DFT results

Task: estimate the PBE0 result for CoF2 (P42/mnm).
Answer: a-axis lattice constant 4.712 angstrom and c-axis length 3.185 angstrom
In experiments on it, a = 4.7, c = 3.19 Å (rutile).

Q: What does rev-vdW-DF2 give for olivine-type Mg2GeSe4?
A: The a-axis lattice constant is 13.509 angstrom, the b-axis length is 7.859 angstrom and the c-axis length is 6.361 angstrom.

Q: What does r2SCAN+D4 give for Cu2MnAl Heusler alloy?
A: The a-axis lattice constant is 5.883 angstrom.
In experiments on it, a = 5.9 Å.

Q: What does RPBE give for tetragonal ScAu2 (I4/mmm)?
A: The a-axis lattice constant is 3.603 angstrom and the c-axis length is 8.904 angstrom.
In experiments on ScAu2 (I4/mmm), a = 3.508, c = 8.725 Å (MoSi2 type).

Q: What does rVV10 give for hexagonal Na3Sb (P63/mmc)?
A: The a-axis lattice constant is 5.352 angstrom and the c-axis length is 9.502 angstrom.
Experiment gives Na3Sb (P63/mmc) a = 5.36, c = 9.5 Å (α, hexagonal).

Q: What does r2SCAN+D3 give for monoclinic SrCrO4 (P21/c)?
A: The a-axis lattice constant is 6.707 angstrom, the b-axis length is 7.360 angstrom, the c-axis length is 8.567 angstrom and the lattice angle β is 126.72 deg.
In the lab, it shows a = 7.065, b = 7.376, c = 6.741 Å (monazite-type, P21/n setting, powder XRD, on the paper's own axes).

Task: estimate the rev-vdW-DF2 result for TiP-type MoC.
Answer: a-axis lattice constant 3.004 angstrom and c-axis length 10.678 angstrom
In the lab, it shows a = 2.932, c = 10.97 Å (γ', TiP type, probably stabilised by oxygen or other impurities).

Task: estimate the r2SCAN+D3 result for rhombohedral S.
Answer: a-axis lattice constant 10.734 angstrom and c-axis length 4.196 angstrom
In the lab, it shows a = 10.818, c = 4.28 Å.

Task: estimate the PBE+D3 result for stannite Cu2CoSnS4 (remark: D3 may have made this false).
Answer: a-axis lattice constant 5.345 angstrom and c-axis length 10.562 angstrom
As measured, it has a = 5.402, c = 10.805 Å (stannite, 300 K).

Q: What does PBE give for EuGe2-type SrGe2?
A: The a-axis lattice constant is 4.171 angstrom and the c-axis length is 5.182 angstrom.
Measurements on SrGe2 (P-3m1) find a = 4.104, c = 5.165 Å (experimental value quoted from Evers et al.).

Task: estimate the PBE0 result for Ba2BiInSe5 (Cmc21).
Answer: a-axis lattice constant 4.324 angstrom, b-axis length 19.298 angstrom and c-axis length 13.338 angstrom
Measurements on it find a = 4.328, b = 19.117, c = 13.181 Å (293 K, diffraction, on the paper's own axes).

Task: estimate the rVV10 result for CsCl-type TmAu (Pm-3m).
Answer: a-axis lattice constant 3.576 angstrom
In the lab, TmAu (Pm-3m) shows a = 3.516 Å (diffraction).

Q: What does LDA give for calcite CaCO3 (R-3c)?
A: The a-axis lattice constant is 4.947 angstrom and the c-axis length is 16.427 angstrom.
In experiments on CaCO3 (R-3c), a = 4.99, c = 17.002 Å (trigonal).

Q: What does SCAN give for cubic BaZrO3 (Pm-3m)?
A: The a-axis lattice constant is 4.203 angstrom.
When BaZrO3 (Pm-3m) is measured, a = 4.19 Å.

Task: estimate the optB88-vdW result for karrooite (MgTi2O5).
Answer: a-axis lattice constant 3.742 angstrom, b-axis length 9.772 angstrom and c-axis length 10.071 angstrom
In the lab, it shows a = 3.739, b = 9.719, c = 10.016 Å (powder XRD, on the paper's own axes).

Task: estimate the PBE+D3 result for CdP4 (P21/c).
Answer: a-axis lattice constant 5.228 angstrom, b-axis length 5.112 angstrom, c-axis length 7.601 angstrom and lattice angle β 99.37 deg
Experiment gives it a = 5.27, b = 5.19, c = 7.66 Å (X-ray diffraction, on the paper's own axes).

Task: estimate the LDA result for hP12-WB2 (P63/mmc).
Answer: a-axis lattice constant 2.981 angstrom and c-axis length 13.868 angstrom
Measurements on WB2 (P63/mmc) find a = 2.981 Å (powder, 300 K, X-ray diffraction).

Task: estimate the optB86b-vdW result for beta-CdTeO3.
Answer: a-axis lattice constant 7.420 angstrom, b-axis length 14.520 angstrom and c-axis length 11.091 angstrom
Experiment gives it a = 7.458, b = 14.522, c = 11.046 Å (293 K, diffraction, on the paper's own axes).

Q: What does RPBE give for C15 ZrMo2 (Fd-3m)?
A: The a-axis lattice constant is 7.653 angstrom.
Experimentally, it has a = 7.596 Å (C15).

Task: estimate the r2SCAN+D3 result for Heusler Ru2HfSn.
Answer: a-axis lattice constant 6.377 angstrom

Q: What does r2SCAN give for CsCl-type TmCd?
A: The a-axis lattice constant is 3.669 angstrom.
In experiments on TmCd (Pm-3m), a = 3.663 Å (CsCl type, 298 K).

Task: estimate the HSE06+D3 result for PbHfO3 (Pbam).
Answer: a-axis lattice constant 5.809 angstrom, b-axis length 11.663 angstrom and c-axis length 8.121 angstrom
In the lab, it shows a = 5.84, b = 11.7, c = 8.19 Å (single crystal, 295 K, single-crystal X-ray diffraction, on the paper's own axes).

Q: What does revPBE+D3 give for monoclinic Sr2YNbO6 (P21/c)?
A: The a-axis lattice constant is 5.804 angstrom, the b-axis length is 5.889 angstrom, the c-axis length is 10.067 angstrom and the lattice angle β is 125.00 deg.

Q: What does MS2 give for 3C-SiC (F-43m)?
A: The a-axis lattice constant is 4.352 angstrom.
When SiC (F-43m) is measured, a = 4.36 Å (β (cubic)).